Simulation summary

With PET-OMAD-S (machine-learned potential), we obtain for Sc3CdGa2 intermetallic (P4/mmm) an arithmetic mean of the Voigt and Reuss shear moduli of 34.08 GPa, a Hill-averaged Young's modulus of 89.11 GPa, a single-crystal elastic constant C11 of 96.47 GPa, a single-crystal elastic constant C12 of 63.40 GPa, a single-crystal elastic constant C13 of 71.32 GPa and a single-crystal elastic constant C33 of 89.32 GPa.

Calculations on Al1 Hf4 N2 Te1 (P-6m2) with LAK yield a cell volume per atom of 17 Å3/atom.

Calculations on Ba1 Se2 Te1 (Cc) with HSE06 (remark: doubtful: it relaxed to a cell whose proportions differ from the given one's by over 8%) yield a cell volume per atom of 38 Å3/atom.

With HSE06, we obtain for Lu2 N1 S1 (R3m) (remark: without LO-TO splitting) a highest Γ-point phonon frequency of 429 1/cm.

Calculations on CuAgBi intermetallic (P63mc) with r2SCAN yield a computed energy gap of 0.0 eV.

With HSE06, we obtain for TiNiAs (P63/mmc) a cell volume per atom of 14 Å3/atom.

Calculations on sodium lithium tin iodide (NaLiSn2I6) (R3) with HISS+SOC yield a computed energy gap of 2.5 eV.

Calculations on mercury vanadium oxide (HgV2O6) (Amm2) with SevenNet-l3i5+D3(BJ) (machine-learned potential) (remark: without LO-TO splitting) yield a highest Γ-point phonon frequency of 1000 1/cm.

Calculations on palladium indium fluoride (Pd2InF8) (C2/m) (+1% uniaxial strain along [010]) with optB88-vdW yield an electronic DOS in a window of about ±0.4 eV centered on the Fermi energy of 0.242 states/eV per atom.

Calculations on NbCo5 (F-43m) (at 6 GPa) with PBEsol yield an electronic DOS in a window of about ±0.2 eV centered on the Fermi energy of 1.603 states/eV per atom, a spin polarization near the Fermi level of -66.78 % and a max. atomic spin moment ms of 1.548 Bohr magnetons.

With r2SCAN, we obtain for AgCuAl intermetallic (I4mm) (remark: doubtful: it relaxed to a cell whose proportions differ from the given one's by over 8%) a single-crystal elastic constant C44 of 84.75 GPa.

With PBEsol, we obtain for molybdenum boride (MoB3) (R-3m) a lowest Γ-point phonon frequency excluding acoustic modes (imaginary reported as negative) of 254.8 1/cm.

With PBEsol, we obtain for Ti4Ni3PtGe4 (P-43m) a me* of 0.77 m0.

With HSE06, we obtain for Al1 As2 B2 Ga1 P2 (Pm) an average distance from P to the nearest atom of 2.051 Å and an average distance from As to the nearest atom of 2.128 Å.

With rVV10, we obtain for Hf1 Se2 Te2 W1 (P-6m2) a D_calc of 8.369 g/cm³, an average nearest-neighbor distance ⟨dNN⟩ of 2.754 Å, an a-axis lattice constant of 3.583 Å, a cell length c of 13.84 Å and a mean distance d_avg of the 6 nearest atoms from the W site of 2.628 Å.

With HISS, we obtain for chalcopyrite CuAlS2 (-3% biaxial strain in the (110) plane) a cell volume per atom of 18 Å3/atom. Experimentally, unstrained CuAlS2 (I-42d) has a volume of 18.38 Å³/atom (diffraction).

Calculations on CaRh2O6 (P-31m) with MACE-MPA-0 (machine-learned potential) yield a lowest Γ-point phonon frequency excluding acoustic modes (imaginary reported as negative) of 127.6 1/cm.

With HSE06, we obtain for Nb3Co2Cu intermetallic (P-3m1) (+2% uniaxial strain along [11-20]) a computed energy gap of 0.0 eV.

With r2SCAN+rVV10, we obtain for Al5P3As2 (R3m) (remark: doubtful: it includes the strain energy of another functional's geometry) an enthalpy of formation of -0.7 eV atom⁻¹.

With r2SCAN, we obtain for calcium zirconium vanadium oxide (CaZrV2O8) (I-4m2) a computed energy gap of 2.9 eV.

Calculations on In4PAs2Sb (P-42m) with PET-OMAD-S (machine-learned potential) yield a cell volume per atom of 29 Å3/atom.

With r2SCAN, we obtain for titanium niobium carbide (TiNb3C4) (Pm-3m) an enthalpy of formation of -0.8 eV atom⁻¹.

Calculations on CsCl-type CsI (Pm-3m) with LDA yield a Hill-averaged Poisson ratio of 0.252, a longitudinal wave speed cL in a polycrystal of 2.459 km/s, a speed of sound (shear waves, polycrystal) of 1.416 km/s and a Debye temperature derived from elastic moduli of 134.2 K. In experiments on CsI (Pm-3m), the Poisson's ratio is 0.26 (CsCl type), the longitudinal speed of sound is 2.225 km/s (CsCl type, 286 K, Hill average from single-crystal constants, ultrasonic pulse), the transverse speed of sound is 1.276 km/s (CsCl type, 286 K, Hill average of single-crystal elastic constants, ultrasonic pulse) and the Debye temperature is 127 K.

Calculations on Cd2 Ge2 P3 Sb1 (C2) with PBEsol yield an enthalpy of formation of 0.0 eV atom⁻¹.